First-principles data

Calculations on RuSe4 in C2/m with DFT-r2SCAN yield a density of states within about 0.2 eV of the Fermi energy of 0.274 states/eV per atom. Calculations on Al6Se5S in P3m1 (+3% biaxial strain in the (0001) plane, other dimensions held) with r2SCAN+D3(BJ) yield a calculated bandgap energy of 1.46 eV. Calculations on CF3I in Cmce, orthorhombic (under an applied pressure of 1 GPa) with r2SCAN+D3(BJ) yield a hole effective mass (harmonic mean over directions) of 1.551 m_e. With GLLB-SC, we obtain for B7As3Sb4 in R3 (-2.4% biaxial strain in the (0001) plane) a calculated bandgap energy of 1.14 eV. With DFT-PBEsol, we obtain for Co2IrNi3Ga2 intermetallic in P-4m2, tetragonal (ε_biax = +1.5% in the (001) plane) a calculated bandgap energy of 0.00 eV. Calculations on the barium lithium silicide BaLi2Si in P63/mmc, hexagonal with LAK yield a density of states within about 0.2 eV of the Fermi energy of 0.152 states/eV per atom. With RPA@r2SCAN, we obtain for AgRu intermetallic in P4/mmm, tetragonal (remark: doubtful: it includes the strain energy of another functional's geometry) an enthalpy of formation of 0.65 eV atom⁻¹. With DFT-HSE06, we obtain for La4RhAg3 in Pmm2 (-0.75% biaxial strain in the (100) plane) a mean atomic volume of 27.8 Å³/atom. With GFN1-xTB (tight binding), we obtain for Pb4SnSe3Te2 in I4mm a softest optical mode frequency at q = 0 (negative if unstable) of -56.83 1/cm. Calculations on SrCa2Pt9 intermetallic in R-3m, rhombohedral with DFT-r2SCAN yield a density of states within about 0.4 eV of the Fermi energy of 0.533 states/eV per atom. With BEEF-vdW, we obtain for Hf7AlC2N2 in Pmm2, orthorhombic a density of states within about 0.4 eV of the Fermi energy of 0.496 states/eV per atom. Calculations on Cu2Sn2Te3 in P21/c with DFT-PBEsol yield a volumetric mass density of 7.266 g/cm^3, a mean NN distance of 2.699 Å, an a of 6.565 Å, a cell length b of 8.562 Å, a c lattice constant of 7.140 Å and a lattice angle β of the conventional cell of 121.7 deg. Calculations on Au2Cu3 intermetallic in C2/m, monoclinic with DFT-r2SCAN yield a density of states within about 0.2 eV of the Fermi energy of 0.279 states/eV per atom and an energy per atom referenced to the R-3m structure of -80.85 meV atom⁻¹. Calculations on Mo4Cr3WMn4In4 in P-43m, cubic with AM05 yield a density of states within about 0.4 eV of the Fermi energy of 0.963 states/eV per atom, a spin polarization P close to the Fermi level of -36.89 % and a largest on-site spin moment of 1.422 μ_B. With TPSS, we obtain for Sc3Ga intermetallic in Pm-3m, cubic a density of states within about 0.2 eV of the Fermi energy of 1.646 states/eV per atom and a mean magnitude of the group velocity on the Fermi surface of 1.959 10⁵ m/s. With DFT-HSE06, we obtain for HfIrFeB2 in I-4m2 (remark: without LO-TO splitting) a highest-frequency Γ mode without LO–TO splitting of 627 1/cm. With SCAN+rVV10, we obtain for CsRbK2Cl4 in P2/m a median energy of optical excitations of 11.21 eV. Calculations on TlSe-type InGaSe2 in I4/mcm (at 2 GPa) with HISS+SOC yield a mean atomic volume of 24.5 Å³/atom. Calculations on ZrWMo2S8 in P-6m2 with GFN1-xTB (tight binding) (remark: doubtful: it relaxed to a cell whose proportions differ from the given one's by over 8%) yield an elastic stiffness coefficient c33 of 80.59 GPa, an elastic stiffness coefficient c44 of 7.37 GPa and a Poisson's ratio (Hill) of 0.315. With DFT-r2SCAN, we obtain for zinc dibromide (ZnBr2) in I-42d, tetragonal a mean atomic volume of 30.2 Å³/atom. In the lab, ZnBr2 (I41/acd) shows a volume of 29.42 Å³/atom (diffraction). With DFT-r2SCAN, we obtain for Sc2HfZr2Co2 in P1 (+1% uniaxial strain along [100]) an a of 5.838 Å, a cell length b of 6.596 Å, a c lattice constant of 7.887 Å, a volumetric mass density of 6.931 g/cm^3, a mean NN distance of 2.582 Å and a smallest first-neighbour distance of zirconium of 2.519 Å. Calculations on TiMnFePt intermetallic in F-43m, cubic (ε_biax = +2.25% in the (001) plane) with DFT-r2SCAN (remark: doubtful) yield a net magnetization of 1.28 μB/atom. Calculations on Ti4CoCu in P4/mmm (+1% biaxial strain in the (110) plane) with DFT-PBEsol yield an a of 2.927 Å, a c lattice constant of 10.12 Å, a volumetric mass density of 6.014 g/cm^3, a mean NN distance of 2.603 Å, a smallest first-neighbour distance of cobalt of 2.536 Å and a longest center-to-vertex distance in the Co coordination polyhedron of 2.570 Å. Calculations on the manganese germanide Mn3Ge in Pm-3m, cubic (under uniaxial strain of +1.5% in the [001] direction) with DFT-r2SCAN (remark: doubtful) yield a mean atomic volume of 13.6 Å³/atom.